First-principles data

Compound	Symmetry	Method	Result	experiment
orthorhombic GeLi4O4	Cmcm	GGA-PBE	computed smallest direct band-gap energy Eg,dir 4.15 eV	-
NaCu2H3S2O10	C2/m	r²SCAN	computed smallest direct band-gap energy Eg,dir 1.59 eV	-
orthorhombic BeCsLiTe2	Cmme	r²SCAN+rVV10	computed smallest direct band-gap energy Eg,dir 2.79 eV	-
rhombohedral BiSbSe6Si2	R3	rev-vdW-DF2	computed smallest direct band-gap energy Eg,dir 0.44 eV	-
monoclinic BaHg2O4Sr	C2/m	HSE	computed smallest direct band-gap energy Eg,dir 4.04 eV	-
orthorhombic KO3P	Pbcm	HSE	computed smallest direct band-gap energy Eg,dir 7.33 eV	-
KAuTe2	C2/m	HSEsol	computed smallest direct band-gap energy Eg,dir 1.13 eV; density ρ 5.76 g/cc; energy above the lowest-energy combination of other phases 92 meV atom⁻¹	-
CHN2Cl2	P-1	r²SCAN+D4	computed smallest direct band-gap energy Eg,dir 1.85 eV	-
monoclinic Hf3S3Se2Te	Cm	HSE	computed smallest direct band-gap energy Eg,dir 1.86 eV	-
rhombohedral Li7NO2	R3m	HSE	computed smallest direct band-gap energy Eg,dir 3.27 eV; density ρ 1.89 g/cc; energy above the lowest-energy combination of other phases 65 meV atom⁻¹	-
rhombohedral Cl3H4NSi	R3c	HSE	computed smallest direct band-gap energy Eg,dir 4.37 eV	-
orthorhombic Cs2Cu2Se4Sn	C222	HSE	computed smallest direct band-gap energy Eg,dir 1.85 eV; density ρ 5.04 g/cc; energy above the lowest-energy combination of other phases 51 meV atom⁻¹	-
rhombohedral Be6F17K3Li2	R3	HSE	computed smallest direct band-gap energy Eg,dir 8.29 eV	-
pyrite-type S2Zn	-	HSE	computed smallest direct band-gap energy Eg,dir 2.86 eV	-
rhombohedral Ba3O9Y4	R32	HSE	computed smallest direct band-gap energy Eg,dir 4.79 eV	Ba3O9Y4 (R3): band gap 5.59 eV (powder, diffuse reflectance)
MnV2O6	P42/mnm	r²SCAN+U	computed smallest direct band-gap energy Eg,dir 0.35 eV	MnV2O6 (C2/m): smallest direct gap 1.44 eV (powder, diffuse reflectance)
monoclinic Ba2O6RuTl	C2/m	r²SCAN	computed smallest direct band-gap energy Eg,dir 0.72 eV	-
orthorhombic AlF2HO	Cmm2	HSE	computed smallest direct band-gap energy Eg,dir 7.05 eV	-
orthorhombic PdSSe	Pca21	HSE	computed smallest direct band-gap energy Eg,dir 1.21 eV	PdSSe (alloy, Pbca): band gap 0.65 eV
MnFeVO5	C2/c	r²SCAN	computed smallest direct band-gap energy Eg,dir 0.54 eV	-
Tl2InGaTe4	I-42m	HSE	computed smallest direct band-gap energy Eg,dir 1.12 eV	Tl2InGaTe4 (alloy, I4/mcm): band gap 0.88 eV (photocurrent spectrum)
trigonal Cl4Te4Zr3	P3m1	HSE	computed smallest direct band-gap energy Eg,dir 1.01 eV	-
triclinic BrCl2IZr2	P-1	HSE	computed smallest direct band-gap energy Eg,dir 0.76 eV	-
monoclinic As2SSe2	Cm	HSE06+D3	computed smallest direct band-gap energy Eg,dir 0.97 eV; density ρ 4.84 g/cc; energy above the lowest-energy combination of other phases 48 meV atom⁻¹	-